As measured, SrO (Fm-3m) has a volume of 17.01 Å³/atom (diffraction). Calculations on SrO (P6$_3$/mmc) with LDA yield a volume of 16.1 Å³/atom. With HSE06, we obtain for GaAlAg$_2$O$_4$ (P-3m1) (superlattice period 3 + 3) a volume of 11.5 Å³/atom. With r²SCAN+D3(BJ), we obtain for Bi4TeSeS (R3m) (1 + 1 superlattice) a volume of 31.2 Å³/atom. With PBEsol, we obtain for Mo$_2$Ta (Fd-3m) a volume of 16.6 Å³/atom. Calculations on Sc$_3$C (R-3m) with r²SCAN yield a volume of 19.9 Å³/atom. With PBEsol, we obtain for Pt$_3$Pd$_3$Ti$_2$ (R-3m) (superlattice period 1 + 1) a volume of 14.6 Å³/atom. In the lab, PdSi (Pnma) shows a volume of 14.65 Å³/atom (diffraction). Calculations on MnP-type PdSi (Pnma) with r²SCAN yield a volume of 14.8 Å³/atom. Calculations on BGe$_2$As (I-42d) with PBEsol yield a volume of 17.8 Å³/atom.